DFT results

- Fe<sub>2</sub>PtNi<sub>9</sub> in P4/mmm, +1.5% equibiaxial strain in (100): PBEsol net moment 0.93 μB per atom
- CrNiAs<sub>2</sub>Se<sub>6</sub> in C2, at a pressure of 4 GPa: PBE net moment 0.20 μB per atom
- Ni: LDA net moment 0.59 μB per atom [observed: saturation moment per atom 0.606 μB (fcc, 0 K)]
- Li<sub>2</sub>MgMn<sub>3</sub>O<sub>8</sub> in R-3m, +2.4% strain applied along the [0001] axis: r²SCAN net moment 0.64 μB per atom [observed: Li2MgMn3O8 (P4332): net moment 0.643 μB/atom (roughly, at 1.8 K, by magnetisation measurements, on a polycrystal)]
- BaNi<sub>2</sub>PAs in P4mm, FM ordering: WC net moment 0.09 μB per atom
- V<sub>3</sub>Al<sub>2</sub>C in P4<sub>1</sub>32: PBE net moment 0.00 μB per atom
- Mn<sub>2</sub>STe in P-6m2, strained +3.6% in shear between [11-20] and [0001]: PBE+D2 net moment 0.00 μB per atom
- BaMnSbBi in I4/mmm: r²SCAN net moment 0.00 μB per atom
- Sr2RuNbO6 in P4/mmm: PBEsol net moment 0.11 μB per atom
- HfCoNiSi<sub>2</sub> in I-4m2: vdW-DF-cx net moment 0.00 μB per atom
- CoAuC2 in Amm2: LDA net moment 0.41 μB per atom
- Li<sub>2</sub>CaCoF<sub>7</sub> in Ima2: PBE+U net moment 0.00 μB per atom
- CoPd in R-3m, +0.75% strain applied along the [0001] axis: PBEsol net moment 1.09 μB per atom [observed: unstrained CoPd (phase not stated): saturation moment per atom 1.16 μB]
- TmMn<sub>2</sub>B<sub>2</sub>C in I4/mmm: PBE net moment 1.04 μB per atom
- double perovskite Ba<sub>2</sub>NiWO<sub>6</sub>: r²SCAN net moment 0.20 μB per atom
- TlCrO2F2 in P21/m: r²SCAN net moment 0.00 μB per atom
- C1b MnNiSb: r²SCAN net moment 1.35 μB per atom [observed: saturation moment per atom 1.33 μB (C1_b half-Heusler)]
- Fe2ScIn3S8 in R-3m, +1.5% biaxial strain in the (0001) plane: RPBE net moment 0.57 μB per atom
- Y2Fe3Co4C3 in P6/mmm: PBE net moment 0.46 μB per atom
- WVSe4 in P-6m2, -0.75% uniaxial strain along [1-100]: vdW-DF-cx net moment 0.14 μB per atom
- Cr<sub>4</sub>AlSnC<sub>2</sub> in P-6m2, (0001) biaxial strain, ε<sub>∥</sub> = +2.4%, ε<sub>⊥</sub> = 0: revTPSS (remark: doubtful) net moment 0.12 μB per atom
- FePd in Pm-3m: PW91 (remark: not the ground state) net moment 1.69 μB per atom [observed: FePd (alloy, Fm-3m): saturation moment per atom 1.685 μB (magnetic induction)]
- K<sub>2</sub>TlV<sub>3</sub>F<sub>12</sub> in R-3m: PBE+U net moment 0.33 μB per atom
- Fe<sub>4</sub>CoPd<sub>2</sub>Ni in R3m: LDA net moment 1.71 μB per atom